{"compound": "Tl2BeSiTe4", "space_group": "I-42m", "method": "DFT-r2SCAN", "minimum site-exchange energy of two unlike atoms [eV]": 0.40}
{"compound": "Nb2Cr2C3 (10-17) surface", "space_group": "R-3m, no. 166", "method": "DFT-r2SCAN", "remark": "on (10−17), with the saddle 0.17 eV below the gas", "activation barrier Ea for dissociative adsorption of H2O(g) calculated with the r2SCAN functional [eV]": 0.00}
{"compound": "Be31FeO32", "space_group": "Fmm2, no. 42", "method": "DFT-r2SCAN", "bulk elastic modulus [GPa]": 208}
{"compound": "lead dioxide", "space_group": "Pnma, no. 62", "system": "pH: 7", "method": "a Pourbaix diagram (r²SCAN, with tabulated energies of ions and oxides)", "Pourbaix decomposition energy at pH 7 and 1.23 V [eV atom⁻¹]": 0.06, "proportion of atoms other than O and H forming aqueous or gaseous species at 1.23 V and pH 7 [%]": 100, "PBR based on oxygen-containing solid products (pH 7, 1.23 V)": 0.0}
{"compound": "YHfN2", "space_group": "R-3m, no. 166", "method": "DFT (LDA)", "theoretical electronic band gap [eV]": 0.00}
{"compound": "NaCuHfSe3", "space_group": "Pnma", "system": "(100) surface", "method": "DFT-r2SCAN", "surface energy σ [J/m²]": 0.26}
{"compound": "ZnSb2Te4", "space_group": "R-3m", "method": "r²SCAN+rVV10", "E_exf [meV/Å²]": 20.3}
{"compound": "CaSi2O5", "space_group": "P-1, no. 2", "method": "DFT-r2SCAN", "ε∞ (r2SCAN)": 3.05}
{"compound": "YTaN2", "space_group": "Pnma", "method": "DFT-r2SCAN", "minimum site-exchange energy of two unlike atoms [eV]": 3.08}
{"compound": "Hf3Al3C5", "space_group": "P63/mmc, no. 194", "method": "DFT-PBEsol", "E_form [eV atom⁻¹]": -0.61}
{"compound": "Pd3CuGa", "space_group": "Cmcm, no. 63", "method": "DFT-r2SCAN", "bulk elastic modulus [GPa]": 174}
{"compound": "Cd5TeSe4", "space_group": "I-4", "method": "an optimally tuned hybrid (PBE-based)", "optimally tuned short-range exact-exchange fraction [%]": 32.2, "Wannier spread Ω of the orbital used for tuning [Å²]": 3.01}